{"compound": "Ga4C3", "space_group": "R-3m", "system": "+0.8% biaxial strain in the (0001) plane", "method": "HISS", "volume [Å³ per atom]": 12.2}
{"compound": "tetragonal GaB₄P₄Sb", "space_group": "#82", "method": "PET-OMAD-S (machine-learned potential)", "volume [Å³ per atom]": 14.1}
{"compound": "TiWCoCu", "space_group": "Pmmm", "system": "+1% uniaxial strain along [001]", "method": "PBEsol", "volume [Å³ per atom]": 13.0}
{"compound": "tetragonal Sr₂Mg₂SiGe", "space_group": "#99", "system": "under uniaxial strain of -2.25% in the [110] direction", "method": "PBEsol", "volume [Å³ per atom]": 25.0}
{"compound": "tetragonal KRb₃Ag₄Se₄", "space_group": "#107", "method": "PET-MAD-S 1.6 (machine-learned potential)", "volume [Å³ per atom]": 27.8}
{"compound": "cubic AgZnSn", "space_group": "#216", "method": "PET-OMAD-S (machine-learned potential)", "volume [Å³ per atom]": 20.7}
{"compound": "monoclinic YSc₃Ge₄", "space_group": "#8", "method": "PBEsol", "volume [Å³ per atom]": 19.5}
{"compound": "tetragonal Zn₄SnSiO₈", "space_group": "#82", "method": "r2SCAN+D3(BJ)-ATM", "volume [Å³ per atom]": 12.2}
{"compound": "Cu3AgGe2Se2Te4", "space_group": "P1", "method": "PET-OMat-S (machine-learned potential)", "volume [Å³ per atom]": 26.9}
{"compound": "Mg2SeS", "space_group": "P-4m2", "system": "2 + 2 superlattice", "method": "LAK", "volume [Å³ per atom]": 24.5}
{"compound": "trigonal SrCa₂S₃", "space_group": "#164", "method": "PBEsol", "volume [Å³ per atom]": 23.8}
{"compound": "orthorhombic CsBaBr₃", "space_group": "#62", "method": "r2SCAN+rVV10+SOC", "volume [Å³ per atom]": 40.0}
{"compound": "wurtzite GaP", "system": "biaxially strained by -0.75% in the (112̄0) plane", "method": "LDA", "volume [Å³ per atom]": 19.9, "measured": "unstrained GaP (F-43m): volume 20.24 Å³/atom (diffraction)"}
{"compound": "Pt5Ge", "space_group": "P-1", "method": "HSE06", "volume [Å³ per atom]": 15.2}
{"compound": "trigonal Be₃Hg₂ZnS₆", "space_group": "#156", "system": "biaxially strained by -1.2% in the (0001) plane", "method": "r2SCAN", "volume [Å³ per atom]": 18.4}
{"compound": "Sr6S5Se", "space_group": "C2/m", "system": "+2.25% biaxial strain in the (001) plane", "method": "r2SCAN+D3(BJ)-ATM", "volume [Å³ per atom]": 28.5}
{"compound": "rhombohedral Co₂Ag₃", "space_group": "#166", "method": "HSE06", "remark": "doubtful: it relaxed to a cell whose proportions differ from the given one's by over 8%", "volume [Å³ per atom]": 16.0}
{"compound": "tetragonal ZrIr₂Ga", "space_group": "#139", "method": "r2SCAN", "volume [Å³ per atom]": 15.8}
{"compound": "hexagonal SrPdO₃", "space_group": "#182", "method": "SG4", "volume [Å³ per atom]": 15.1}
{"compound": "Sc3Se2S2", "space_group": "C2/m", "system": "+2% biaxial strain in the (001) plane", "method": "HSE06", "volume [Å³ per atom]": 21.8}
{"compound": "Al3NPAs", "space_group": "P3m1", "system": "+0.5% biaxial strain in the (11-20) plane", "method": "PBEsol", "volume [Å³ per atom]": 17.6}
{"compound": "trigonal Sn₂ZrS₃Te₃", "space_group": "#156", "method": "optB88-vdW", "volume [Å³ per atom]": 28.4}
{"compound": "trigonal Ti₃Ta₃Al₂C₄", "space_group": "#164", "method": "r2SCAN+SOC", "volume [Å³ per atom]": 12.9}
{"compound": "MgO", "space_group": "R3m", "method": "r2SCAN+D4", "volume [Å³ per atom]": 11.8, "measured": "MgO (Fm-3m): volume 9.28 Å³/atom (77 K, diffraction)"}